First-principles data

formula & symmetry & system & theory & remark & result & lab value \\
\hline
NiPt & R3̄m & - & GGA-PBEsol & - & density of states within about 0.2 eV of the Fermi level 1.428 states/eV per atom; mean Fermi velocity 3.410 10⁵ m/s; spin polarisation near the Fermi level -65.96 %; largest spin moment on one atom 0.757 μB & Ni0.5Pt0.5 (alloy, Fm-3m): ordered moment 0.28 μB (for Ni, magnetic diffuse neutron scattering) \\
Al₄Co & I4/m & - & revTPSS & - & density of states within about 0.2 eV of the Fermi level 0.464 states/eV per atom & - \\
WZr & Cmmm & - & LDA & - & density of states within about 0.2 eV of the Fermi level 1.144 states/eV per atom; mean Fermi velocity 5.430 10⁵ m/s & - \\
AlVAs2Br2 & I-4m2 & +2% biaxial strain in the (001) plane & GGA-PBE & doubtful & density of states within about 0.2 eV of the Fermi level 1.050 states/eV per atom & - \\